formula; symmetry; functional; magnetic moment per atom [μB per atom]; measured
Fe8TiO14; R3, rhombohedral; r²SCAN+U; 0.43; -
Sc2HfCO2; P63/mmc, hexagonal; DFT (LDA); 0.00; -
Ac4Si2AsO8Br; P21/m, monoclinic; r²SCAN+rVV10; 0.00; -
Th4HfGe3; I4/mcm, tetragonal; DFT (PBEsol); 0.00; -
BaPbIn2Ge8N14; Cm, monoclinic; DFT (r2SCAN); 0.00; -
V2O(PO4); I41/amd; DFT (r2SCAN); 0.62; VP0.5O2.5 (alloy, C2/c): saturation moment per atom = 0.0775 μB (2 K, magnetisation)
BaCu4Se3; P4/mmm, tetragonal; DFT (r2SCAN); 0.00; -
Na2MgGeO4; I-4, tetragonal; hybrid DFT (HSE06); 0.00; -
Ta3AuC2As; P21/m, monoclinic; DFT (PBEsol); 0.00; -
TaSn2; Fddd, orthorhombic; DFT (r2SCAN); 0.00; -
RbTcO4; Pbcn, orthorhombic; r²SCAN+rVV10; 0.00; -
Zr27C26; Fm-3m; DFT (r2SCAN); 0.00; -